DFT results

In the lab, HgIn2S4 (Fd-3m) shows a = 10.812 Å (spinel). We ran BLYP on HgIn2S4 thiospinel and found that its lattice constant a is 11.291 Å.
Experimentally, Cr2AlC (P63/mmc) has a = 2.858, c = 12.818 Å (polycrystal). We ran PBE+D3 on Cr2AlC MAX phase and found that its lattice constant a is 2.816 Å and its lattice constant c is 12.598 Å.
When cubic europium sulfide Eu3S4 [I-43d] is calculated with r2SCAN, the cohesive energy is 4.81 eV per atom.
We ran r2SCAN+D3 on orthorhombic CaZrO3 and found that its elastic constant C33 is 272 GPa, its elastic constant C44 is 85.3 GPa and its elastic constant C66 is 97.9 GPa.
As measured, KAg2SbS4 (I-42m) has a = 6.886, c = 8.438 Å (crystal structure determination). When tetragonal KAg2SbS4 [I-42m] is calculated with optB86b-vdW, the lattice constant a is 6.874 Å and the lattice constant c is 8.422 Å.
In the lab, CdGeAs2 (I-42d) shows a C33 of 86.6 GPa (single crystal), a C44 of 42.1 GPa (chalcopyrite, single crystal, 290 K, ultrasonic wave velocity) and a C66 of 40.8 GPa (tetragonal, single crystal, 298 K). We ran vdW-DF3-opt2 on chalcopyrite CdGeAs2 [I-42d] and found that its elastic constant C33 is 73.2 GPa, its elastic constant C44 is 37.1 GPa and its elastic constant C66 is 35.7 GPa.
When monoclinic potassium copper sulfide KCu3S2 [C2/m] is calculated with rev-vdW-DF2, the energy of formation is -0.52 eV per atom.
Experiment gives Nb3Se5Cl7 (P21/m) a band gap of 1.49 eV (monoclinic, 300 K). We ran HSEsol on monoclinic Nb3Se5Cl7 [P21/m] and found that its calculated band gap is 2.07 eV.
We ran revPBE+D3 on WAl4 [Cm] and found that its lattice constant a is 5.192 Å, its lattice constant b is 17.507 Å, its lattice constant c is 5.141 Å and its cell angle β is 99.66 degrees.
When YBCO-124 (Ba2YCu4O8) is calculated with LAK, the isotropic shear modulus is 46.8 GPa, the isotropic Young's modulus is 123 GPa, the isotropic Poisson's ratio is 0.315, the elastic constant C11 is 267 GPa, the elastic constant C12 is 74.8 GPa and the elastic constant C13 is 107 GPa.
When pyrite-type OsTe2 is calculated with B3LYP, the calculated band gap is 1.11 eV.
When scacchite (MnCl2) [R-3m] is calculated with PBEsol (remark: in its own antiferromagnetic order), the net moment is 0.00 μB per atom.
We ran LDA on HoRh [Pm-3m] (remark: 4f moments left out) and found that its spin moment of Rh is 0.00 μB.
In experiments on InTaO4 (P2/c), a = 4.829, b = 5.779, c = 5.159 Å (powder XRD, on the paper's own axes). When wolframite-type InTaO4 is calculated with r2SCAN+D4, the lattice constant a is 4.835 Å, the lattice constant b is 5.785 Å, the lattice constant c is 5.158 Å and the cell angle β is 91.30 degrees.
When Sc5Pb3 (P63/mcm) is measured, a = 8.467, c = 6.158 Å (diffraction). We ran rVV10 on hexagonal Sc5Pb3 intermetallic [P63/mcm] and found that its lattice constant a is 8.592 Å and its lattice constant c is 6.199 Å.
We ran LAK on Au2HfAl [Fm-3m] and found that its energy of formation is -0.39 eV per atom.